Compound  Space group  System  Theory  Remark  Calculated electronic band gap [eV]  expt.
C15 NbCo₂  -  +3% uniaxial deformation along [111]  HSE06  -  0.00  unstrained NbCo2 (MgCu2 type, Fd-3m): band gap = 0 eV (a metal, no gap)
SnB2TiO6  R-3  +0.8% biaxial strain in the (11-20) plane  HISS  -  3.71  -
ordered PbS₀.₂₅Se₀.₅Te₀.₂₅  P4/mmm  +1% (001) biaxial strain, out-of-plane dimension fixed  HSE06  -  0.64  -
MgPb₂Sn₃Te₆  C2/m  -  BEEF-vdW  -  0.61  -
MgCd2Hg2S5  R3m  -  HSE06  -  1.43  -
ordered Cs₁.₅Rb₀.₅S  P-4m2  at 1 GPa  HSE06  -  2.86  -
CdGaSbSe  R3m  -  LDA  doubtful: the gap is so narrow that the bands may be crossed or inverted  0.10  -
PtAu₂Zn  Cmm2  -  HISS  -  0.00  -
Sr₂RuAuSi₂  P-4m2  -  HSE06  -  0.00  -
Ni₃SbSn₂  P6/mmm  -  HSE06  -  0.00  -
ordered Ga₀.₂₅Al₀.₇₅N  C2/m  -  OFR2  -  3.28  Ga0.25Al0.75N (alloy, wurtzite, P63mc): band gap = 5.25 eV (film, 300 K, deep-UV photoluminescence)
Ir₄NiPd₃Si₄  I-42m  -  HSE06  -  0.00  -
tungsten triselenide (WSe₃)  Im-3  -  GAM  -  0.00  -
LaSc₅O₉  Cm  -  HSE06  -  4.73  -
Ti₃Se  Cmcm  using the Ti₃S cell parameters  HSE06  -  0.00  -
lithium hexafluorotantalate (LiTaF₆)  Fm-3m  using the LiVF₆ cell parameters  PBE0  -  9.19  -